Calculated properties

When Hf3As2S3 (space group P-62m) is calculated with MACE-MPA-0 (machine-learned potential), the C44 is 14.91 GPa, the Poisson's ratio (Voigt–Reuss–Hill average) is 0.334, the longitudinal wave velocity of the polycrystalline aggregate is 4.036 km/s, the transverse acoustic velocity vT in polycrystalline form is 2.016 km/s and the Debye temperature from elastic constants is 247.5 K. When WOSe (space group P-6m2) is calculated with rev-vdW-DF2 (remark: doubtful), the C44 is 7.44 GPa and the Poisson's ratio (Voigt–Reuss–Hill average) is 0.357. We ran GGA-PBEsol on ordered In0.8Al0.2As (space group R3m) and found that its C44 is 24.82 GPa. When Ti2PBr (space group P-6m2) is calculated with GGA-PBE, the C44 is 80.15 GPa, the Poisson's ratio (Voigt–Reuss–Hill average) is 0.227, the longitudinal wave velocity of the polycrystalline aggregate is 5.842 km/s, the transverse acoustic velocity vT in polycrystalline form is 3.471 km/s and the Debye temperature from elastic constants is 444.6 K. When PtNiTe2 (space group R3m) is calculated with MACE-MPA-0 (machine-learned potential), the C44 is 9.60 GPa, the Poisson's ratio (Voigt–Reuss–Hill average) is 0.383, the longitudinal wave velocity of the polycrystalline aggregate is 2.423 km/s, the transverse acoustic velocity vT in polycrystalline form is 1.056 km/s and the Debye temperature from elastic constants is 125.9 K. When Ba2TiRuO6 (space group P4/mmm) is calculated with SevenNet-0 (machine-learned potential), the C44 is 84.70 GPa and the Poisson's ratio (Voigt–Reuss–Hill average) is 0.286. When Au3CuIn2 (space group P4mm) is calculated with SevenNet-0 (machine-learned potential), the C44 is 14.29 GPa and the Poisson's ratio (Voigt–Reuss–Hill average) is 0.458. When NiAgIn3 (space group P3m1) is calculated with PET-OMat-S (machine-learned potential), the C44 is 28.03 GPa. We ran PET-OMat-S+D3(BJ) (machine-learned potential) on InGa2Al2Sb5 (space group R3m) and found that its C44 is 22.93 GPa. When WN2 (space group P-6m2) is calculated with RPBE, the C44 is 222.4 GPa, the Poisson's ratio (Voigt–Reuss–Hill average) is 0.235, the longitudinal wave velocity of the polycrystalline aggregate is 7.346 km/s, the transverse acoustic velocity vT in polycrystalline form is 4.324 km/s and the Debye temperature from elastic constants is 667.0 K. When alpha-quartz germanium dioxide is calculated with rigid-ion Morse (force field), the C44 is 19.76 GPa, the Poisson's ratio (Voigt–Reuss–Hill average) is -0.145, the longitudinal wave velocity of the polycrystalline aggregate is 3.306 km/s, the transverse acoustic velocity vT in polycrystalline form is 2.481 km/s and the Debye temperature from elastic constants is 310.9 K. Experimentally, GeO2 (P3121) has a C44 of 38.6 GPa (single crystal, Brillouin scattering), a longitudinal speed of sound of 4.1 km/s (α-quartz, polycrystal) and a transverse speed of sound of 2.55 km/s (α-quartz, polycrystal). Experimentally, GeO2 (amorphous) has a Poisson's ratio of 0.192 and a Debye temperature of 309 K (low-temperature limit). When beta-tin nitride (space group P63/m) is calculated with GGA-PBE (remark: doubtful), the C44 is 33.79 GPa, the Poisson's ratio (Voigt–Reuss–Hill average) is 0.351, the calculated Vickers hardness (empirical relation) is 5.217 GPa, the longitudinal wave velocity of the polycrystalline aggregate is 5.119 km/s, the transverse acoustic velocity vT in polycrystalline form is 2.454 km/s and the Debye temperature from elastic constants is 319.2 K. Measurements on Sn3N4 (γ, spinel, Fd-3m) find a Vickers hardness of 11 GPa. We ran MACE-MPA-0 (machine-learned potential) on HfSnSi2O8 (space group I-4) and found that its C44 is 57.82 GPa, its Γ-point frequency of the computational cell's topmost phonon branch is 853.0 cm^-1, its Poisson's ratio (Voigt–Reuss–Hill average) is 0.329, its longitudinal wave velocity of the polycrystalline aggregate is 6.989 km/s, its transverse acoustic velocity vT in polycrystalline form is 3.527 km/s and its Debye temperature from elastic constants is 546.5 K. When MgZnSnGeO6 (space group R3) is calculated with rigid-ion Morse (force field), the C44 is 49.73 GPa, the Γ-point frequency of the computational cell's topmost phonon branch is 807.9 cm^-1, the enthalpy of mixing ΔH_mix from the R3 end members MgZnSn2O6 and MgZnGe2O6 is 7.770 meV atom⁻¹, the Poisson's ratio (Voigt–Reuss–Hill average) is 0.302, the longitudinal wave velocity of the polycrystalline aggregate is 6.617 km/s and the transverse acoustic velocity vT in polycrystalline form is 3.526 km/s. We ran PET-MAD-S 1.6 (machine-learned potential) on InGa6As2Sb5 (space group R3m) and found that its C44 is 25.90 GPa, its Poisson's ratio (Voigt–Reuss–Hill average) is 0.257 and its calculated Vickers hardness (empirical relation) is 4.463 GPa. We ran SevenNet-l3i5 (machine-learned potential) on HfTiSiGeO8 (space group I-4m2) and found that its C44 is 83.72 GPa, its Γ-point frequency of the computational cell's topmost phonon branch is 985.4 cm^-1, its enthalpy of mixing ΔH_mix from the I-4m2 end members HfTiSi2O8 and HfTiGe2O8 is -3.623 meV atom⁻¹, its Poisson's ratio (Voigt–Reuss–Hill average) is 0.323, its longitudinal wave velocity of the polycrystalline aggregate is 7.643 km/s and its transverse acoustic velocity vT in polycrystalline form is 3.904 km/s.